DFT results

rhombohedral CsRb3Gd4S8 (R-3m) by hybrid DFT (HSE06) → calculated electronic band gap 2.9 eV
LiNbO3-type ZnTiO3, +1.2% uniaxial strain along [0001] by DFT (PBEsol) → volume per atom 10 Å³/atom
rhombohedral KLiTlSb (R3m) by DFT (r2SCAN) (remark: without LO-TO splitting) → highest phonon wavenumber at q = 0 (without LO–TO splitting) 354 cm⁻¹
tetragonal SrCuSb (P4/nmm) by MS-B86bl → volume per atom 26 Å³/atom
monoclinic ZrW2MoC4 (C2/m) by DFT (r2SCAN) → volume per atom 11 Å³/atom
orthorhombic WMoTe4 (Amm2) by DFT (LDA) → ΔH_f -0.1 eV atom⁻¹
monoclinic Pb5SnS6 (P2/m) by DFT (r2SCAN) → volume per atom 26 Å³/atom
cubic Cs2KVBr6 (Fm-3m), spins alternating (001) planes by PBEsol+SOC → max. atomic spin moment m_s 1.888 μB, magnitude of the largest atomic orbital magnetic moment 0.151 μB
orthorhombic Pt10SnPb (Pmmm) by HISS → density of states within about 0.4 eV of the Fermi energy 0.504 states/eV per atom
monoclinic Mg4SSeTe2 (C2/m) by SevenNet-0 (machine-learned potential) → polycrystalline shear modulus in the Voigt-Reuss-Hill approximation 25.25 GPa, E_Hill 65.84 GPa, VRH Poisson's ratio 0.304, aggregate compressional wave velocity V_P 4.634 km s⁻¹, transverse wave speed c_T in a polycrystalline solid 2.461 km s⁻¹, θ_D from the mean sound velocity 287.6 K
α-cristobalite SiO2 by GW (G0W0 from HSE06) → calculated minimum direct band gap 9.268 eV [measured: SiO2 (P42/mnm): optical gap = 8.75 eV (single crystal, 290 K, optical absorption threshold)]
tetragonal Pb2CdTe3 (I4/mmm) by DFT (PBEsol) → lowest optical phonon frequency at Γ (imaginary shown as negative) -33.61 cm⁻¹
Ir7Sn (Fm-3m) by DFT (PBEsol) → lowest optical phonon frequency at Γ (imaginary shown as negative) 90.21 cm⁻¹
Ba3ZrTiRuO9 (Amm2) by DFT (PBEsol) → density of states within about 0.4 eV of the Fermi energy 0.229 states/eV per atom, DOS spin polarization near E_F -13.62 %, max. atomic spin moment m_s 0.965 μB
monoclinic Mg2Cu4SiGeS6Se2 (Cm), at 15 GPa by OFR2 → m_h* (harmonic average over directions) 0.595 m_e
triclinic C10H2CuF12O4 (P-1) by r2SCAN+D3(BJ)-ATM → magnetization M 0.0 μ_B/atom
orthorhombic CoAgInBi (Pmn21), -2.25% uniaxial strain along [100], other dimensions held by DFT (r2SCAN) → density of states within about 0.2 eV of the Fermi energy 0.538 states/eV per atom, strain energy E_s 3.850 meV atom⁻¹, longitudinal stress in uniaxial tension (+) or compression (−) -2.650 GPa
cubic TiMnFeGa (P-43m) by DFT (r2SCAN) (remark: doubtful) → volume per atom 14 Å³/atom
orthorhombic SiS2 (Ibam), -4.5% biaxial strain in the (010) plane by rev-vdW-DF2 → strong-absorption onset (α = 10 μm⁻¹) 3.797 eV, reflectance (589 nm) 17.40 %, n at 589 nm 2.431, extinction coefficient k at 589 nm 0.000, n at 193 nm 2.717, extinction coefficient k at 193 nm 1.692
trigonal NbSn3S2Se6 (P3m1) by r2SCAN-L (remark: doubtful: it includes the strain energy of another functional's geometry) → ΔH_f -0.5 eV atom⁻¹
tetragonal ZrPt5Cu2 (I4/mmm) by WC → density of states within about 0.2 eV of the Fermi energy 0.494 states/eV per atom
cubic UAuCu4 (F-43m) by MACE-MPA-0 (machine-learned potential) (remark: not the ground state) → volume per atom 15 Å³/atom
orthorhombic HfTa3Zr4 (Cmmm) by SCAN → density of states within about 0.2 eV of the Fermi energy 1.455 states/eV per atom
cubic RhPt3 (Pm-3m), +2.4% biaxial strain in the (001) plane, other dimensions held by LAK → density of states within about 0.2 eV of the Fermi energy 1.946 states/eV per atom, Fermi-surface average of v_F 3.111 10⁵ m/s, strain energy E_s 23.13 meV atom⁻¹, mean biaxial stress (tension positive) 9.431 GPa